Calculated properties

crystal & space group & method & remark & E$_{form}$ [eV per atom] & measured \\
\hline
orthorhombic Ti₂CuB₂ & Cmmm & rev-vdW-DF2 & doubtful: it includes the strain energy of another functional's geometry & -0.68 & - \\
PbGe6Si & P3m1 & PET-MAD-S 1.6 (machine-learned potential) & - & 0.14 & - \\
rhombohedral BaRu$_2$Sn & R$\bar{3}$m, no. 166 & SCAN+rVV10 & - & -0.04 & - \\
CuSbSiTe4 & I-4 & MS2 & doubtful: it includes the strain energy of another functional's geometry & 0.08 & - \\
rhombohedral ordered Mg$_{0.8}$Cd$_{0.2}$Se & R3m, no. 160 & DFT-r2SCAN & - & -1.32 & - \\
orthorhombic TiVW$_2$N$_2$ & Imm2, no. 44 & DFT-HSE06 & - & -0.66 & - \\
monoclinic Rb$_2$AcYTe$_4$ & P2/m, no. 10 & PET-MAD-S 1.6 (machine-learned potential) & - & -1.69 & - \\
trigonal HgCd$_3$STe$_3$ & P3m1, no. 156 & DFT-PBEsol & - & -0.35 & - \\
tetragonal Cd$_2$ZnSeTe$_2$ & I$\bar{4}$m2, no. 119 & PBEsol+D3 & - & -0.40 & - \\
tetragonal SiSe$_2$ (silicon diselenide) & I$\bar{4}$2d, no. 122 & rSCAN & doubtful: it includes the strain energy of another functional's geometry & -0.50 & SiSe2 (Ibam): formation enthalpy = -180 kJ/mol (298 K, thermochemical tables) \\
tetragonal ZnSc$_4$Zr & P4/mmm, no. 123 & rMS-RPBEl & - & -0.11 & - \\
tetragonal Au$_5$AgGa & P4/mmm, no. 123 & PET-OMAD-S (machine-learned potential) & - & -0.07 & - \\
tetragonal AgCuMgSiSe$_4$ & I$\bar{4}$, no. 82 & DFT-r2SCAN & - & -0.62 & - \\
cubic V$_3$W$_5$ & Im$\bar{3}$m, no. 229 & PET-OMAD-S (machine-learned potential) & - & -0.08 & - \\
monoclinic SrOCl & C2/m, no. 12 & MACE-MPA-0+D3(BJ) (machine-learned potential) & - & -2.47 & - \\
monoclinic Nb$_2$Zr$_4$B$_3$C & C2, no. 5 & DFT-HSE06 & - & -0.51 & - \\
cubic ordered Mg$_{0.75}$Hg$_{0.25}$Se & Pm$\bar{3}$m, no. 221 & DFT-PBEsol & - & -0.95 & - \\
monoclinic Rb$_4$IrO$_4$ & C2/m, no. 12 & MACE-MPA-0 (machine-learned potential) & - & -1.29 & - \\
cubic Na$_3$NbSe$_4$ & I$\bar{4}$3m, no. 217 & DFT-PBEsol & - & -0.92 & - \\
monoclinic Ag$_2$CdGeS$_3$Se & Cm, no. 8 & AM05 & doubtful: it includes the strain energy of another functional's geometry & -0.28 & - \\
orthorhombic In$_2$Ga$_2$As$_3$Sb & Cmm2, no. 35 & PET-OMat-S (machine-learned potential) & - & -0.21 & - \\
Zr2MoPd & P4/mmm & rev-vdW-DF2 & - & -0.42 & - \\
tetragonal Y$_2$Sc$_4$In$_2$PN & I4/mmm, no. 139 & r2SCAN+D3(BJ)-ATM & - & -1.08 & - \\
tetragonal SrYRu$_2$Ge$_2$ & P4mm, no. 99 & AM05 & - & -0.54 & - \\